Simulation summary

monoclinic MnLaO$_4$ in P2$_1$/c / r²SCAN+U and HSE06 / ion-clamped dielectric constant 4.35 / ionic permittivity 13.4 / refr. index 2.09 / optical anisotropy Δn 0.170 / R (below E$_g$) 0.124 / electronic dipole polarizability 10.3 Å³ per formula unit
chalcopyrite BeSiAs$_2$ / r2SCAN meta-GGA / ion-clamped dielectric constant 9.64 / ionic permittivity 0.98 / refr. index 3.10 / optical anisotropy Δn 0.017 / R (below E$_g$) 0.263 / electronic dipole polarizability 13.4 Å³ per formula unit
rhombohedral UMnBa$_3$S$_6$ in R-3c / r²SCAN+rVV10 and PBEsol+U / ion-clamped dielectric constant 6.49 / ionic permittivity 10.0 / refr. index 2.55 / optical anisotropy Δn 0.261 / R (below E$_g$) 0.190 / electronic dipole polarizability 44.0 Å³ per formula unit
rhombohedral zinc indium sulfide in R3m / r²SCAN and r²SCAN+rVV10 / ion-clamped dielectric constant 6.80 / ionic permittivity 5.08 / refr. index 2.61 / optical anisotropy Δn 0.122 / R (below E$_g$) 0.199 / electronic dipole polarizability 25.0 Å³ per formula unit [experimental value: refractive index = 2.5 (single crystal, at 480 nm, interference fringes at 10 micrometre wavelength); ZnIn2S4 (phase not stated): electronic permittivity = 6 (in the basal plane, 300 K, uniaxial (non-spinel) modification, infrared)]
tetragonal ZnCdMg$_2$O$_4$ in I-42m / HSE06 hybrid DFT / ion-clamped dielectric constant 3.37 / refr. index 1.84 / optical anisotropy Δn 0.016 / R (below E$_g$) 0.087 / electronic dipole polarizability 10.8 Å³ per formula unit
Ca4Mn2O7 in Cmce / HSE06 hybrid DFT / ion-clamped dielectric constant 4.06 / refr. index 2.02 / optical anisotropy Δn 0.058 / R (below E$_g$) 0.113 / electronic dipole polarizability 19.5 Å³ per formula unit
cubic Sc$_2$Pd$_2$O$_7$ in Fd-3m / r2SCAN meta-GGA / ion-clamped dielectric constant 8.23 / ionic permittivity 12.0 / refr. index 2.87 / optical anisotropy Δn 0.000 / R (below E$_g$) 0.233 / electronic dipole polarizability 19.9 Å³ per formula unit
rhombohedral YCa$_2$SbO$_6$ in R3 / HSE06 hybrid DFT / ion-clamped dielectric constant 3.48 / refr. index 1.87 / optical anisotropy Δn 0.023 / R (below E$_g$) 0.091 / electronic dipole polarizability 14.5 Å³ per formula unit
monoclinic CaNiS$_2$O$_8$ in C2/m / HSE06 hybrid DFT / ion-clamped dielectric constant 2.66 / refr. index 1.63 / optical anisotropy Δn 0.023 / R (below E$_g$) 0.057 / electronic dipole polarizability 12.4 Å³ per formula unit
rhombohedral potassium iodate in R3 / HSE06 hybrid DFT / ion-clamped dielectric constant 3.11 / refr. index 1.76 / optical anisotropy Δn 0.118 / R (below E$_g$) 0.076 / electronic dipole polarizability 8.77 Å³ per formula unit [experimental value: KIO3 (P1): refractive index = 1.6967 (single crystal, at 589.3 nm, least principal value)]
monoclinic SnPtS$_4$ in P2/m / r²SCAN and r²SCAN+rVV10 / ion-clamped dielectric constant 9.33 / ionic permittivity 4.01 / refr. index 3.05 / optical anisotropy Δn 0.771 / R (below E$_g$) 0.257 / electronic dipole polarizability 22.0 Å³ per formula unit
orthorhombic Al$_4$SrBaO$_8$ in Imm2 / HSE06 hybrid DFT / ion-clamped dielectric constant 2.79 / refr. index 1.67 / optical anisotropy Δn 0.016 / R (below E$_g$) 0.063 / electronic dipole polarizability 17.3 Å³ per formula unit
MgP4 in P21/c / r2SCAN meta-GGA / ion-clamped dielectric constant 9.14 / ionic permittivity 3.05 / refr. index 3.02 / optical anisotropy Δn 0.348 / R (below E$_g$) 0.253 / electronic dipole polarizability 17.2 Å³ per formula unit
SrAl2O4 in P21 / HSE06 hybrid DFT / ion-clamped dielectric constant 2.68 / refr. index 1.64 / optical anisotropy Δn 0.011 / R (below E$_g$) 0.058 / electronic dipole polarizability 8.21 Å³ per formula unit [experimental value: refractive index = 1.663 (at 589 nm, greatest principal value)]
orthorhombic GaHo$_3$S$_6$ in Cmc2$_1$ / r2SCAN meta-GGA / ion-clamped dielectric constant 6.02 / ionic permittivity 6.79 / refr. index 2.45 / optical anisotropy Δn 0.059 / R (below E$_g$) 0.177 / electronic dipole polarizability 33.6 Å³ per formula unit
monoclinic K$_3$VO$_{10}$S$_2$ in P2$_1$ / r2SCAN meta-GGA / ion-clamped dielectric constant 2.34 / ionic permittivity 3.31 / refr. index 1.53 / optical anisotropy Δn 0.039 / R (below E$_g$) 0.044 / electronic dipole polarizability 19.0 Å³ per formula unit
monoclinic selenium monosulfide in C2 / r²SCAN and r²SCAN+rVV10 / ion-clamped dielectric constant 6.38 / ionic permittivity 0.15 / refr. index 2.53 / optical anisotropy Δn 0.715 / R (below E$_g$) 0.187 / electronic dipole polarizability 8.33 Å³ per formula unit
trigonal InCu$_2$LaO$_4$ in P-3m1 / r2SCAN meta-GGA / ion-clamped dielectric constant 5.07 / ionic permittivity 5.87 / refr. index 2.25 / optical anisotropy Δn 0.176 / R (below E$_g$) 0.148 / electronic dipole polarizability 17.6 Å³ per formula unit
monoclinic sodium vanadyl phosphate in P2$_1$/c / r²SCAN+U and HSE06 / ion-clamped dielectric constant 3.43 / ionic permittivity 7.69 / refr. index 1.85 / optical anisotropy Δn 0.190 / R (below E$_g$) 0.089 / electronic dipole polarizability 9.40 Å³ per formula unit
orthorhombic yttrium orthoaluminate in Pmc2$_1$ / r2SCAN meta-GGA / ion-clamped dielectric constant 3.70 / ionic permittivity 9.66 / refr. index 1.92 / optical anisotropy Δn 0.046 / R (below E$_g$) 0.100 / electronic dipole polarizability 6.19 Å³ per formula unit [experimental value: YAlO3 (Pnma): refractive index = 1.97 (mean index), size of the birefringence = 0.017 (single crystal, at 589 nm); YAlO3 (orthorhombic distorted perovskite (Pbnm), Pnma): electronic permittivity = 3.7 (single crystal, along c, 300 K, spectroscopic ellipsometry)]
orthorhombic tantalum oxytrifluoride in Cmcm / r²SCAN and r²SCAN+rVV10 / ion-clamped dielectric constant 3.10 / ionic permittivity 18.1 / refr. index 1.76 / optical anisotropy Δn 0.258 / R (below E$_g$) 0.076 / electronic dipole polarizability 6.29 Å³ per formula unit
monoclinic Ba$_2$MnB$_2$O$_6$ in C2/m / HSE06 hybrid DFT / ion-clamped dielectric constant 3.30 / refr. index 1.82 / optical anisotropy Δn 0.108 / R (below E$_g$) 0.084 / electronic dipole polarizability 14.8 Å³ per formula unit
Sr2CoSi2O7 in P-421m / r²SCAN+U and HSE06 / ion-clamped dielectric constant 2.80 / ionic permittivity 5.46 / refr. index 1.67 / optical anisotropy Δn 0.023 / R (below E$_g$) 0.064 / electronic dipole polarizability 14.9 Å³ per formula unit [experimental value: refractive index = 1.6487 (at 589 nm, middle principal value)]
monoclinic LaNiTeO6 in C2 / HSE06 hybrid DFT / ion-clamped dielectric constant 4.24 / refr. index 2.06 / optical anisotropy Δn 0.262 / R (below E$_g$) 0.120 / electronic dipole polarizability 14.7 Å³ per formula unit